Calculated properties

We ran GGA-PBEsol on CuAg2Sn (C2/m) and found that its density of states N(E) averaged over approximately E$_{F}$ ± 0.4 eV is 0.305 states/eV per atom and its Γ-point frequency of the computational cell's topmost phonon branch is 182.8 cm^-1.

When TaNb$_{2}$N$_{3}$ (P6$_{3}$/mmc) is calculated with HSE, the density of states N(E) averaged over approximately E$_{F}$ ± 0.4 eV is 0.154 states/eV per atom.

We ran GGA-PBEsol on AlB2-type MnB$_{2}$ (uniaxial [1$\bar{1}$00] strain of -0.75%) and found that its density of states N(E) averaged over approximately E$_{F}$ ± 0.4 eV is 0.273 states/eV per atom, its Γ-point frequency of the computational cell's topmost phonon branch is 919.7 cm^-1, its maximum atom-resolved spin moment is 2.120 μB, its E(ε) − E(0) is 0.751 meV atom⁻¹ and its uniaxial stress σ (positive in tension) is -4.109 GPa. Measurements on unstrained MnB2 (P6/mmm) find an ordered moment of 2.6 μB (for Mn, by neutron diffraction).

When FeIr$_{3}$ (P4/mmm) (+2.25% biaxial strain parallel to (001), zero out-of-plane strain) is calculated with LDA, the density of states N(E) averaged over approximately E$_{F}$ ± 0.4 eV is 1.188 states/eV per atom and the maximum atom-resolved spin moment is 2.150 μB.

When ScTiGe (P4/nmm) is calculated with optB86b-vdW, the density of states N(E) averaged over approximately E$_{F}$ ± 0.4 eV is 0.893 states/eV per atom.

We ran HSE on Al$_{3}$N$_{2}$P (P3m1) (strained +3% in shear between [0001] and [11$\bar{2}$0]) and found that its density of states N(E) averaged over approximately E$_{F}$ ± 0.4 eV is 0.021 states/eV per atom, its E(ε) − E(0) is 2.499 meV atom⁻¹ and its shear stress is 2.013 GPa.

When Co$_{2}$NiRu$_{5}$ (I4/mmm) is calculated with GGA-PBEsol, the density of states N(E) averaged over approximately E$_{F}$ ± 0.4 eV is 1.320 states/eV per atom, the spin polarization near E$_{F}$ is 1.76 %, the Hill shear modulus is 161.1 GPa, the E$_{Hill}$ is 410.5 GPa, the Γ-point frequency of the computational cell's topmost phonon branch is 252.5 cm^-1 and the maximum atom-resolved spin moment is 0.548 μB.

When Ta$_{2}$MoAlN$_{2}$ (P4/nmm) is calculated with HSE03, the density of states N(E) averaged over approximately E$_{F}$ ± 0.4 eV is 0.256 states/eV per atom.

We ran LDA on Al$_{2}$CTe (P$\bar{4}$m2) and found that its density of states N(E) averaged over approximately E$_{F}$ ± 0.4 eV is 0.191 states/eV per atom.

We ran GGA-PBEsol on HfTaPt$_{4}$ (Cmmm) and found that its density of states N(E) averaged over approximately E$_{F}$ ± 0.4 eV is 0.403 states/eV per atom and its Γ-point frequency of the computational cell's topmost phonon branch is 175.3 cm^-1.

When Ta$_{3}$Te$_{4}$ (P6$_{3}$/m) is calculated with HSE, the density of states N(E) averaged over approximately E$_{F}$ ± 0.4 eV is 0.278 states/eV per atom.

When Fe$_{2}$CoGe (C2/m) is calculated with r2SCAN+rVV10, the density of states N(E) averaged over approximately E$_{F}$ ± 0.4 eV is 0.660 states/eV per atom, the spin polarization near E$_{F}$ is -45.75 % and the maximum atom-resolved spin moment is 2.873 μB.

We ran BEEF-vdW on Mg$_{2}$RhAl$_{3}$ (R$\bar{3}$m) and found that its density of states N(E) averaged over approximately E$_{F}$ ± 0.4 eV is 0.349 states/eV per atom.

When In2B5N6P (R3m) is calculated with MS-B86bl, the density of states N(E) averaged over approximately E$_{F}$ ± 0.4 eV is 0.145 states/eV per atom.

When InAs (P6$_{3}$/mmc) is calculated with rSCAN, the density of states N(E) averaged over approximately E$_{F}$ ± 0.4 eV is 0.387 states/eV per atom.

We ran r2SCAN+rVV10 on Fe$_{8}$Ga$_{2}$AlZn (P$\bar{1}$) and found that its density of states N(E) averaged over approximately E$_{F}$ ± 0.4 eV is 0.321 states/eV per atom, its spin polarization near E$_{F}$ is -4.49 %, its maximum atom-resolved spin moment is 2.594 μB and its enthalpy of mixing ΔH$_{mix}$ from the C2/m end members Fe$_{4}$GaAl and Fe$_{4}$GaZn is -7.202 meV atom⁻¹.

When VCr (C2/c) is calculated with HSE, the density of states N(E) averaged over approximately E$_{F}$ ± 0.4 eV is 0.552 states/eV per atom.

We ran optB88-vdW on HfTi$_{5}$Mo$_{2}$Ga$_{4}$ (C2/m) (+2.4% biaxial strain parallel to (001), zero out-of-plane strain) and found that its density of states N(E) averaged over approximately E$_{F}$ ± 0.4 eV is 0.665 states/eV per atom.

We ran GGA-PBEsol on ZrSc$_{2}$Pt$_{3}$Pd$_{3}$In$_{3}$ (Imm2) (under biaxial strain of -2% in the (100) plane) and found that its density of states N(E) averaged over approximately E$_{F}$ ± 0.4 eV is 0.509 states/eV per atom, its E(ε) − E(0) is 10.97 meV atom⁻¹ and its average in-plane stress (σ$_{xx}$ + σ$_{yy}$)/2 (tensile > 0) is -5.336 GPa.

We ran r2SCAN+SOC on ScTiZr6Cu4 (I4mm) (+2.4% biaxial strain in the (001) plane) and found that its density of states N(E) averaged over approximately E$_{F}$ ± 0.4 eV is 0.764 states/eV per atom.

We ran rVV10 on WTiMo2S8 (P-6m2) and found that its density of states N(E) averaged over approximately E$_{F}$ ± 0.4 eV is 0.164 states/eV per atom, its Hill shear modulus is 30.93 GPa, its E$_{Hill}$ is 78.27 GPa, its elastic modulus C$_{11}$ is 193.1 GPa, its elastic modulus C$_{12}$ is 56.89 GPa and its elastic modulus C$_{13}$ is 12.69 GPa.

When Lu$_{2}$InSn$_{3}$O$_{6}$ (C2/m) is calculated with GGA-PBEsol, the density of states N(E) averaged over approximately E$_{F}$ ± 0.4 eV is 0.132 states/eV per atom.

We ran GGA-PBEsol on Co$_{2}$InGe$_{2}$ (C2/m) and found that its density of states N(E) averaged over approximately E$_{F}$ ± 0.4 eV is 0.461 states/eV per atom and its Γ-point frequency of the computational cell's topmost phonon branch is 322.5 cm^-1.

When Nb2MoCN2 (Amm2, No. 38) is calculated with r2SCAN+SOC, the density of states N(E) averaged over approximately E$_{F}$ ± 0.4 eV is 0.192 states/eV per atom.

We ran HSE on Sc$_{2}$IrCu (Immm) and found that its density of states N(E) averaged over approximately E$_{F}$ ± 0.4 eV is 0.468 states/eV per atom.

We ran LDA on Nb$_{4}$S$_{5}$Se$_{3}$ (Cm) (with the lattice vectors of Mo$_{4}$S$_{5}$Se$_{3}$) and found that its density of states N(E) averaged over approximately E$_{F}$ ± 0.4 eV is 0.715 states/eV per atom.

When D1a WNi$_{4}$ is calculated with LDA, the density of states N(E) averaged over approximately E$_{F}$ ± 0.4 eV is 0.983 states/eV per atom.

We ran HSE12 on MgCu (P4/mmm) and found that its density of states N(E) averaged over approximately E$_{F}$ ± 0.4 eV is 0.228 states/eV per atom.

We ran GGA-PBEsol on B2 MgSc and found that its density of states N(E) averaged over approximately E$_{F}$ ± 0.4 eV is 1.118 states/eV per atom, its Hill shear modulus is 30.08 GPa, its E$_{Hill}$ is 75.63 GPa, its elastic modulus C$_{11}$ is 67.10 GPa, its elastic modulus C$_{12}$ is 44.35 GPa and its elastic modulus C$_{44}$ is 56.31 GPa.

We ran r²SCAN on IrPtO4 (Cmmm) (remark: doubtful: the cells may be in different spin or electronic states, so their differences needn't come from the stated change) and found that its density of states N(E) averaged over approximately E$_{F}$ ± 0.4 eV is 0.497 states/eV per atom and its Γ-point frequency of the computational cell's topmost phonon branch is 770.7 cm^-1.

When Pd3Pt3Ag2 (P2/m) is calculated with vdW-DF2, the density of states N(E) averaged over approximately E$_{F}$ ± 0.4 eV is 1.382 states/eV per atom and the enthalpy of mixing ΔH$_{mix}$ from the R$\bar{3}$m end members Pt$_{3}$Ag and Pd$_{3}$Ag is -15.28 meV atom⁻¹.

When Au$_{3}$Sn$_{6}$BiSb$_{2}$ (C2/m) (ε = +1.5% along [001], all other strain components zero) is calculated with r2SCAN+SOC, the density of states N(E) averaged over approximately E$_{F}$ ± 0.4 eV is 0.442 states/eV per atom.